DFT results

With Stillinger-Weber (force field), we obtain for CdZn3Se4 [P-43m] a V/N of 23.9 Å3/atom.
With PBE, we obtain for Al6As4BiSb [C222] a V/N of 26.4 Å3/atom.
In experiments on CuTi (P4/nmm), the volume is 14.22 Å³/atom (diffraction). With PBE, we obtain for γ-CuTi a V/N of 14.5 Å3/atom.
With PBEsol, we obtain for SnPbSTe [R3m] a V/N of 28.1 Å3/atom.
Calculations on L10 AuPd with PBE yield a V/N of 16.7 Å3/atom.
Experimentally, SiO2 (P3221) has a volume of 12.56 Å³/atom (diffraction). With PET-OMAD-S (machine-learned potential), we obtain for beta-cristobalite SiO2 [I-42d] a V/N of 15.2 Å3/atom.
Calculations on Ti3WC4 [R-3m] with PBE yield a V/N of 10.2 Å3/atom.
With r2SCAN, we obtain for SnSi3 [P3m1] a V/N of 23.5 Å3/atom.
Measurements on Li2SO4 (P21/c) find a volume of 11.70 Å³/atom (diffraction). Calculations on beta-Li2SO4 [P21/c] with SevenNet-0 (machine-learned potential) yield a V/N of 12.3 Å3/atom.
Calculations on AgCu [P3m1] with EAM (force field) yield a V/N of 14.6 Å3/atom.
Calculations on WNbSe4 [Pmn21] with PBE+D3(BJ) yield a V/N of 20.5 Å3/atom.
Calculations on wurtzite SiGe with PBEsol yield a V/N of 21.4 Å3/atom.
Calculations on Ga3InSb4 [P-43m] with r2SCAN yield a V/N of 30.4 Å3/atom.
Calculations on Lu3ScS4 [Pm-3m] with PBE yield a V/N of 19.1 Å3/atom.
Calculations on Sn3HfO8 [C2] with vdW-DF (remark: doubtful: it relaxed to a cell whose proportions differ from the given one's by over 8%) yield a V/N of 22.1 Å3/atom.
Calculations on NbTi2Hf2C3N2 [Imm2] with SevenNet-0 (machine-learned potential) yield a V/N of 11.2 Å3/atom.
Calculations on In2Ga3As3Sb2 [Cm] with MACE-MPA-0 (machine-learned potential) yield a V/N of 28.5 Å3/atom.
With PET-OMat-S (machine-learned potential), we obtain for Ta2GaC MAX phase [P63/mmc] a V/N of 14.5 Å3/atom.
With PET-OMAD-S (machine-learned potential), we obtain for SnRbCsI2Br4 [I-4m2] a V/N of 37.1 Å3/atom.
As measured, CdTe (F-43m) has a volume of 34.01 Å³/atom (diffraction). With LDA, we obtain for wurtzite CdTe [P63mc] a V/N of 33.1 Å3/atom.
Calculations on Pt3Co2Fe [C2/m] with PET-OMat-S (machine-learned potential) yield a V/N of 13.7 Å3/atom.
Calculations on Pb7NaK [P3m1] with r2SCAN yield a V/N of 34.4 Å3/atom.
With SevenNet-0 (machine-learned potential), we obtain for CdMgSSe [P3m1] a V/N of 26.5 Å3/atom.
With PBE, we obtain for In2H2ClF3 [Fmmm] a V/N of 18.5 Å3/atom.